Simulation summary

Task: estimate the PBEsol+SOC result for ZrVAs2 (P63mc, no. 186) (remark: not the ground state).
Answer: total magnetic moment per atom 0.37 Bohr magnetons per atom

Q: What does SCAN0 give for ScAlO3 (P21/m, no. 11)?
A: The calculated smallest direct gap is 8.048 eV.

Q: What does BEEF-vdW give for Hg3Zn2Te5 (I-4m2, no. 119) (+2.4% uniaxial strain along [001])?
A: The volume is 35.1 A^3/atom.

Task: estimate the PET-OMat-S (machine-learned potential) result for Sr2Cd3O5 (Immm).
Answer: volume 15.9 A^3/atom

Task: estimate the HISS result for NiSi2 (Fm-3m, no. 225) (+1.5% biaxial strain in the (110) plane).
Answer: volume 13.0 A^3/atom
Measurements on unstrained NiSi2 (Fm-3m) find a volume of 13.17 Å³/atom (diffraction).

Task: estimate the DFT-r2SCAN result for Sr2CuO3 (Immm) (-1% uniaxial strain along [001]).
Answer: average DOS within approximately ±0.2 eV of the Fermi level 0.112 states/eV per atom, E_strain 0.864 meV per atom and σ (uniaxial, tension positive) -1.928 GPa

Task: estimate the r²SCAN+D3(BJ) result for In2GaAlSb4 (Cm, no. 8) (remark: doubtful: it includes the strain energy of another functional's geometry).
Answer: formation energy -0.19 eV per atom

Q: What does r²SCAN+SOC give for Ca2LaTaO6 (R-3) (at 5 GPa)?
A: The calculated smallest direct gap is 4.525 eV.

Q: What does SevenNet-l3i5 (machine-learned potential) give for V4GaGe (P4/mmm, no. 123)?
A: The c44 is 61.54 GPa, the Poisson's ratio (Voigt–Reuss–Hill average) is 0.333, the isotropic aggregate VP is 5.234 km s⁻¹, the aggregate shear-wave velocity VS is 2.619 km s⁻¹ and the Debye temperature from elastic constants is 363.7 K.

Q: What does DFT-PBEsol give for TiAg2Al3 (Pm, no. 6)?
A: The average DOS within approximately ±0.2 eV of the Fermi level is 0.382 states/eV per atom, the G_VRH is 45.67 GPa, the E_Hill is 120.3 GPa, the Drude ħω_p (rms average over x, y and z) is 4.401 eV, the ρ0λ averaged over transport directions is 16.04 10⁻¹⁶ Ω m² and the Poisson's ratio (Voigt–Reuss–Hill average) is 0.317.

Task: estimate the DFT-r2SCAN result for MoNi2 (Fd-3m, no. 227) (on the lattice of NbNi2).
Answer: lowest optical-branch frequency at the BZ center (negative for an imaginary mode) 70.89 cm⁻¹

Q: What does DFT-HSE06 give for Ag2NaAsSe4 (I-4, no. 82)?
A: The calculated bandgap is 1.26 eV.

Task: estimate the DFT-PBEsol result for K2TlTaSe4 (I-42m) (-3.6% biaxial strain in the (001) plane, other dimensions held).
Answer: lowest optical-branch frequency at the BZ center (negative for an imaginary mode) 43.02 cm⁻¹, mean electronic dielectric constant ε∞ 6.222, n∞ (orientational average) 2.494 and birefringence (ne − no) 0.434

Q: What does MACE-MPA-0 (machine-learned potential) give for In5N2PSbAs (Cm, no. 8)?
A: The volume is 23.5 A^3/atom.

Task: estimate the HSE03 result for VNbSiGe (Pmm2, no. 25).
Answer: volume 15.0 A^3/atom

Task: estimate the SevenNet-0 (machine-learned potential) result for Bi4Se3O4 (Amm2, no. 38).
Answer: volume 20.3 A^3/atom